Computed values

According to Boltzmann equation in the hybrid HSE06, Ba2Cu7(AsO4)6 (space group P-1) (remark: without scattering by spins) has a ratio of the best direction's lattice thermal conductivity to the worst's at 300 K by the Boltzmann equation in HSE06 of 1.57, a lattice thermal conductivity in its worst direction at 300 K by the Boltzmann equation in HSE06 of 1.35 W/(m K) and a mean lattice thermal conductivity in HSE06 at 300 K of 1.76 W/(m K).
At the r2SCAN level, the (110) face of Lu2MoO6 (space group C2/c) shows an ionization potential of 7.90 eV.
According to r²SCAN with independent particles and G0W0's gap, at long wavelengths, Mg4CdTe5 (space group I-4) has a long-wave birefringence by independent particles of 0.000 and a long-wave refractive index by independent particles of 2.24.
According to G₀W₀@r²SCAN, chromatite (CaCrO4) has a calculated least direct gap by G0W0 with spin-orbit coupling of 4.94 eV and a calculated excess of the least direct gap over the band gap by G0W0 with spin-orbit coupling of 0.00 eV.
At the r2SCAN level, the (211) face of YB4 (space group P4/mbm) shows a work function of 4.28 eV. Experimentally, YB4 (phase not stated) has a work function of 3.2 eV (1530 to 1890 K, Richardson value, powder cathode on Ta after conditioning, thermionic emission).
At the phonons at Γ and the response to a field (r²SCAN+rVV10) level, RbCu2TaTe4 (space group Ama2) shows a static permittivity, as AMSET was given it of 9.6 and a polar phonon's effective energy of 8 meV.
According to r²SCAN+U, Li2NiO3 (space group C2/m) has a density of 4.24 g/cm³ and an energy above competing phases of -43 meV/atom.
According to r2SCAN, YPdTl (space group P-62m) has a bulk modulus of 92 GPa.
According to HSE06 with spin-orbit coupling where it matters, at 300 K, ZnAl2SnP4 (space group I-42m) has a density-of-states mass of the electrons in HSE06 of 0.56 mₑ.
According to linear response in r²SCAN, Nb4SnC2 (space group Cmcm) has an electron-phonon coupling λ in r2SCAN of 0.79.
According to r²SCAN+rVV10, the (331) face of Sr2YNbO6 (space group Fm-3m) (remark: perhaps lowered by a distortion) has a surface energy of 1.63 J/m².
According to PBE0, Pb2ZrTiO6 (space group P4mm) has an electronic permittivity of 5.31, a lowest optical vibration at Γ of 46 cm⁻¹ and a highest vibration at Γ, with the longitudinal shift of 846 cm⁻¹. As measured, PbZr0.5Ti0.5O3 (perovskite, P4mm) has an electronic permittivity of 5.64 (film, spectroscopic ellipsometry).
At the r2SCAN level, the (100) face of Y2Zr3Si4 (space group P2_1/c) shows a surface energy of 1.50 J/m².
At the r²SCAN+rVV10 level, Y4BiTe7 (space group P-4m2) shows a bulk modulus of 64 GPa.
According to r2SCAN, GeF2 (space group P2_12_12_1) has a net moment of 0.00 μB per atom.
At the r2SCAN level, MgSc2S3 (space group C2/m) shows a density of 3.29 g/cm³, an energy above competing phases of 75 meV/atom, a cohesive energy of 5.00 eV/atom and a states at Fermi level of 0.44 per eV per atom.
At the r²SCAN+U level, LiNiTiO4 (space group Imma) (temperature: 300) shows a share of the heat-carrying phonons' scattering that is by four-phonon collisions at 300 K by the Boltzmann equation in r2SCAN+U of 16.0 % and a free path beyond which half of the heat is carried at 300 K by the Boltzmann equation in r2SCAN+U of 17.1 nm.
According to anisotropic Eliashberg theory in r²SCAN, Y3C (space group Immm) has a superconducting temperature by anisotropic Eliashberg theory in r2SCAN, with any correction for spin-orbit coupling of 4.9 K.
At the r2SCAN level, Cu2AlS3 (space group Cc) shows a shear modulus of 30 GPa and a Young's modulus of 81 GPa.
At the PBEsol level, Rb3Ta(O2)4 (space group I-42m) shows a net moment of 0.00 μB per atom.
According to AMSET without the carriers' screening of phonons (r²SCAN's bands fitted to HSE06's, with spin-orbit coupling), CuMgAuSiTe4 (space group I-4) has a share of polar phonons in the pure crystal's scattering of holes at 600 K of 95 %, a ratio of the best axis's peak power factor with holes at 600 K by AMSET to the worst axis's at that doping of 1.2, a peak power factor with holes at 600 K by AMSET along the best axis of 22.8 μW/(cm K²), a conductivity with 10¹⁹ holes per cm³ at 600 K by AMSET of 82 S/cm and a mobility with 10¹⁹ holes per cm³ at 600 K by AMSET of 51 cm²/(V s).
According to Boltzmann equation in the hybrid HSE06, with Sm's mass set to 65.4, SmAgO2 (space group R-3m) (temperature: 300, mass of: Sm, mass: 65.4) has a mean lattice thermal conductivity at 300 K by the Boltzmann equation in HSE06, with one element's mass changed of 17.88 W/(m K), a lattice thermal conductivity in its best direction at 300 K by the Boltzmann equation in HSE06, with one element's mass changed of 23.94 W/(m K), a lattice thermal conductivity in its worst direction at 300 K by the Boltzmann equation in HSE06, with one element's mass changed of 14.85 W/(m K), a ratio of the best direction's lattice thermal conductivity to the worst's at 300 K by the Boltzmann equation in HSE06, with one element's mass changed of 1.61, a mean lattice thermal conductivity with one isotope of each element at 300 K by the Boltzmann equation in HSE06, with one element's mass changed of 18.24 W/(m K) and a mean width of the phonons, as a share of their frequency, at 300 K by the Boltzmann equation in HSE06, with one element's mass changed of 1.40 %.
At the r2SCAN level, ScCoSn (space group Pnma) shows a shear modulus of 52 GPa and a Young's modulus of 130 GPa.
At the r2SCAN level, CrB-type TaB shows a share of the positive part of the expansion at 300 K that modes with a negative Grüneisen parameter cancel, by r2SCAN of 0.00 % and a mean linear thermal expansion at 300 K in the full quasi-harmonic approximation by r2SCAN of 5.0 10⁻⁶/K.
At the r2SCAN level, rhombohedral FeF3 (temperature: 300, grain: 20) (remark: without scattering by spins) shows a lattice thermal conductivity in its best direction at 300 K by the Boltzmann equation in r2SCAN of 7.21 W/(m K), a mean lattice thermal conductivity with one isotope of each element at 300 K by the Boltzmann equation in r2SCAN of 5.71 W/(m K), a lattice thermal conductivity along a at 300 K by the Boltzmann equation in r2SCAN of 4.96 W/(m K), a lattice thermal conductivity along b at 300 K by the Boltzmann equation in r2SCAN of 4.96 W/(m K) and a lattice thermal conductivity along c at 300 K by the Boltzmann equation in r2SCAN of 7.21 W/(m K).
At the Boltzmann equation in r²SCAN level, LaYO2(O2) (space group Cm) shows a share of the lattice thermal conductivity that is tunnelling between modes at 300 K by the Boltzmann equation in r2SCAN of 2.13 %, a ratio of the lattice thermal conductivity in r2SCAN at 300 K in the best direction to that in the worst of 1.36, a lattice thermal conductivity in r2SCAN at 300 K in the worst direction of 6.88 W/(m K), a mean width of the phonons, as a share of their frequency, in r2SCAN at 300 K of 1.9 % and a mean lattice thermal conductivity at 300 K by the Boltzmann equation in r2SCAN of 8.47 W/(m K).
At the r2SCAN level, Zr2NiAs (space group P2_1/m) shows a shear modulus of 82 GPa and a Young's modulus of 208 GPa.
According to HSE06, indium beta-alumina (InAl11O17) has a volume of 10.7 Å³ per atom.
According to r²SCAN+rVV10, the (05-51) face of GaC3NH12 (space group R3m) has a surface energy of 0.12 J/m².
According to Boltzmann equation in PBEsol, KLi2P (space group Pmmn) (temperature: 300) has a mean lattice thermal conductivity at 300 K by the Boltzmann equation in PBEsol of 2.73 W/(m K), a lattice thermal conductivity in its worst direction at 300 K by the Boltzmann equation in PBEsol of 1.54 W/(m K), a ratio of the best direction's lattice thermal conductivity to the worst's at 300 K by the Boltzmann equation in PBEsol of 2.73, a mean width of the phonons, as a share of their frequency, at 300 K by the Boltzmann equation in PBEsol of 2.80 % and a share of the lattice thermal conductivity that is tunnelling between modes at 300 K by the Boltzmann equation in PBEsol of 5.00 %.
At the HSE06 level, Ca3AlAs3 (space group Pnma) (temperature: 300) shows a lattice thermal conductivity in its best direction at 300 K by the Boltzmann equation in HSE06 of 3.47 W/(m K), a mean lattice thermal conductivity with one isotope of each element at 300 K by the Boltzmann equation in HSE06 of 2.22 W/(m K), a share of the heat-carrying phonons' scattering that is by four-phonon collisions at 300 K by the Boltzmann equation in HSE06 of 6.5 %, a free path beyond which half of the heat is carried at 300 K by the Boltzmann equation in HSE06 of 14.8 nm, a lattice thermal conductivity along a at 300 K by the Boltzmann equation in HSE06 of 1.69 W/(m K) and a lattice thermal conductivity along b at 300 K by the Boltzmann equation in HSE06 of 3.47 W/(m K).
At the r²SCAN+rVV10 level, spinel Lu2CdSe4 shows a density of 6.80 g/cm³, an energy above competing phases of -5 meV/atom and a cohesive energy of 4.75 eV/atom. As measured, it has a density of 6.7 g/cm³ (spinel).